DFT results

When a sheet of SnZrS4 is calculated with r2SCAN meta-GGA, the electron affinity χ is 6.27 eV.
We ran HSE06 hybrid DFT on the anticotunnite Mg2Si(0 1 0) surface (8.3 Å thick film) (remark: doubtful) and found that its electron affinity χ is 3.62 eV.
When the Zn2MgF6(10-10) surface (No. 162) (8.8 Å thick film) is calculated with vdW-DF3-opt2, the electron affinity χ is 3.86 eV.
We ran HSE06 hybrid DFT on the SnHgCa2(1 1 0) surface (No. 225) (10.7 Å thick film) and found that its electron affinity χ is 3.08 eV.
When the (11-20) surface of InAlPSb (R3m) (4.2 Å film) is calculated with HSE06 hybrid DFT, the electron affinity χ is 3.46 eV.
We ran DFT (PBEsol) on a neutral S vacancy (site 2 of 4) in a sheet of Hf3PtS8 (36-atom cell) and found that its electron affinity χ is 4.94 eV.
We ran r2SCAN+D3(BJ)-ATM on the SnSrS2(1 0 0) surface (No. 11) (12.6 Å thick film) and found that its electron affinity χ is 3.31 eV.
We ran r2SCAN meta-GGA on the VTlCs2Se4(1 0 0) surface (No. 121) (12.7 Å thick film) and found that its electron affinity χ is 3.80 eV.
We ran r2SCAN meta-GGA on the (110) surface of Hf2Pt2InSb (I-42d) (4.5 Å film) and found that its electron affinity χ is 4.04 eV.
When a sheet of WTe2 (No. 187) (1-layer slab) is calculated with r2SCAN+rVV10, the electron affinity χ is 3.70 eV.
When a sheet of VPt3S2Se6 is calculated with HISS, the electron affinity χ is 4.89 eV.
We ran r2SCAN+rVV10 on the MnLa2MgO6(11-20) surface (No. 148) (8.2 Å thick film) and found that its electron affinity χ is 4.12 eV.
We ran HSE06 hybrid DFT on the GaMgNO(1 0 0) surface (No. 29) (14.0 Å thick film) and found that its electron affinity χ is 2.78 eV.
When the (100) surface of H2MnOCl2 (Pnma) (4.4 Å film) is calculated with PBEsol+SOC, the electron affinity χ is 3.61 eV.
We ran r2SCAN meta-GGA on the GaIn2As3(1 1 0) surface (No. 20) (17.0 Å thick film) and found that its electron affinity χ is 3.84 eV.
When the Cd3SSeTe(0 1 0) surface (No. 9) (3.8 Å thick film) is calculated with r2SCAN meta-GGA, the electron affinity χ is 3.54 eV.
We ran HSE03 on the NaAsS2(0 0 1) surface (No. 15) (13.7 Å thick film) and found that its electron affinity χ is 3.71 eV.
When the (010) surface of Ga2Si2O7 (P21/c) (4.7 Å film) is calculated with DFT-LDA, the electron affinity χ is 5.28 eV.
We ran r2SCAN meta-GGA on the SnSe(1 1 0) surface (No. 139) (6.0 Å thick film) and found that its electron affinity χ is 3.89 eV. Experimentally, SnSe (orthorhombic (GeS-type, Pnma)) has an electron affinity of 4.03 eV ((100) face, photoemission plus optical absorption).
We ran PBEsol+D3(BJ) on the (010) surface of SrCuBiS3 (P21/m) (7.9 Å film) and found that its electron affinity χ is 3.16 eV.
When the Ra2TeH2(1 0 1) surface (No. 139) (12.7 Å thick film) is calculated with r2SCAN meta-GGA, the electron affinity χ is 0.55 eV.
We ran HSE06 hybrid DFT on the Zn2HgS3(1 1 0) surface (No. 4) (11.4 Å thick film) and found that its electron affinity χ is 3.96 eV.
We ran r2SCAN+rVV10 on a sheet of W2SnS5Te (Cm) (2 layers) (remark: doubtful) and found that its electron affinity χ is 5.52 eV.
We ran DFT (PBEsol) on the Ga2Ge2O7(0 1 0) surface (No. 12) (8.5 Å thick film) and found that its electron affinity χ is 5.16 eV.